With MS-PBEl, we obtain for MnGaGe (P4/nmm, #129) ((100) in-plane biaxial strain of -1.2%) a net magnetization of 0.76 Bohr magnetons per atom. As measured, unstrained MnGaGe (P4/nmm) has a saturation moment per atom of 0.5533 μB (4.2 K, saturation magnetization).
With optB86b-vdW, we obtain for TaNbCo4Al6 (I4/mmm, #139) a volume per atom of 13.1 Å^3/atom.
Calculations on Y6AlGaN2 (Fm-3m, #225) with MS-B86bl yield a calculated bandgap energy of 0.00 eV.
Calculations on Ra2LaSbO6 (R-3) (+1.5% uniaxial strain along [11-20]) with r2SCAN meta-GGA (remark: without LO-TO splitting) yield a highest-frequency Γ mode without LO–TO splitting of 714 1/cm.
Calculations on Sr5MgO6 (C2/m) (+3% biaxial strain in the (100) plane) with DFT (PBEsol) yield a half-trace of the in-plane stress tensor (compression negative) of 5.277 GPa.
With r2SCAN meta-GGA, we obtain for Cs2La2SSe3 (P3m1, #156) ((0001) in-plane biaxial strain of +1.5%) a calculated bandgap energy of 2.68 eV.
With DFT (PBEsol), we obtain for SnPbHf2O6 (R3m, #160) a bulk modulus B0 of 134 GPa.
With DFT (PBEsol), we obtain for CePdP (P63/mmc, #194) a net magnetization of 0.31 Bohr magnetons per atom.
Calculations on Cd3Ga3Sb3Se2S (Cm) with mBEEF yield a mh* (harmonic average over directions) of 0.101 m₀.
With r2SCAN meta-GGA, we obtain for BC8 elemental silicon (uniaxial strain ε = -1.2% along [111]) an E_strained − E_unstrained of 1.403 meV/atom and a σ_uniaxial (tensile > 0) of -2.082 GPa.
Calculations on Ba2ScO3 (Immm) (-0.75% uniaxial strain along [001]) with MACE-MPA-0 (machine-learned potential) yield a lowest Γ-point phonon frequency excluding acoustic modes (imaginary reported as negative) of 68.92 1/cm.
With DFT (PBEsol), we obtain for Cu5In (C2/m, #12) a lowest Γ-point phonon frequency excluding acoustic modes (imaginary reported as negative) of 79.20 1/cm.
Calculations on ZrNi5As (P4/mmm, #123) with r2SCAN+rVV10 yield a DOS near EF (about ±0.2 eV) of 0.464 states/eV per atom.
Calculations on MnIr2 (Cmmm) (+1.2% uniaxial strain along [010]) with r2SCAN meta-GGA yield a length of lattice vector a of 3.816 Å, a lattice parameter b of 11.76 Å, a unit-cell edge length c of 3.736 Å, a ρ of 17.41 g/cm^3, a mean nearest-neighbor separation of 2.663 Å and a longest center-to-vertex distance in the Ir coordination polyhedron of 2.761 Å.
With DD-r2SCANH, we obtain for Cd2Ge2AsP3 (C2, #5) (uniaxial strain ε = -1% along [100]) a calculated bandgap energy of 1.36 eV.
Calculations on 10H-carborundum (P3m1, #156) with DFT (PBEsol) yield a low-frequency dielectric constant of 10.6. Experiment gives SiC (hexagonal (listed as wurtzite), P63mc) a static permittivity of 10.32.